DFT results

DFT-PBEsol gives monoclinic In4SiS4 (space group Cc, no. 9) (+2% axial strain in the [010] direction) a cell parameter a of 13.64 Å, a lattice parameter b of 11.06 Å, a cell parameter along the c axis of 6.509 Å, a ρ_calc of 4.634 g/cm³, a mean nearest-neighbour (NN) spacing of 2.440 Å and a minimum first-shell coordination distance d_min of In of 2.737 Å.

HISS predicts that hexagonal FeSi2 (space group P6/mmm, no. 191) has a volume per atom of 13.7 Å³ per atom. Measurements on FeSi2 (P4/mmm) find a volume of 12.47 Å³/atom (diffraction).

r2SCAN+rVV10 predicts that rhombohedral Na2LiCu3Ge6 (space group R32, no. 155) (remark: doubtful: it includes the strain energy of another functional's geometry) has an E_f of 0.18 eV atom⁻¹.

DFT-PBEsol predicts that tetragonal CoGa2S4 (space group I-4, no. 82) (parallel spins) has a net spin moment of 0.43 μ_B/atom.

DFT-HSE06 gives orthorhombic Ti3TaC3 (space group Cmcm, no. 63) ((010) in-plane biaxial strain of +0.8%) a computed energy band gap of 0.00 eV.

vdW-DF2 predicts that Nb3MoAl4 (space group Pmm2) (remark: doubtful: it includes the strain energy of another functional's geometry) has an energy relative to the I4mm ordering of -3.154 meV per atom.

DFT-r2SCAN gives orthorhombic Nb2PtAg3 (space group Pmm2, no. 25) a density of electronic states g(E) within roughly 0.2 eV on either side of the Fermi level of 0.444 states/eV per atom.

DFT-r2SCAN predicts that Ti3O (space group R32) (at 8 GPa) has a density of electronic states g(E) within roughly 0.4 eV on either side of the Fermi level of 0.640 states/eV per atom.

MACE-MPA-0 (machine-learned potential) predicts that rhombohedral Sc2SbSe (space group R-3m, no. 166) has a lowest zone-center optical phonon frequency (negative if imaginary) of 122.7 1/cm.

DFT (LDA) predicts that monoclinic Cr6Al2GaB6 (space group C2/m, no. 12) ((100) in-plane biaxial strain of +3%) has a density of electronic states g(E) within roughly 0.4 eV on either side of the Fermi level of 0.624 states/eV per atom.

HSE12 predicts that C18Br2F10N2S2 (space group P21/c) (at 2 GPa) has a computed energy band gap of 3.23 eV.

SevenNet-l3i5 (machine-learned potential) gives orthorhombic Cs3KRb2O6 (space group Imm2, no. 44) ((001) in-plane biaxial strain of +1.2%) a volume per atom of 25.8 Å³ per atom.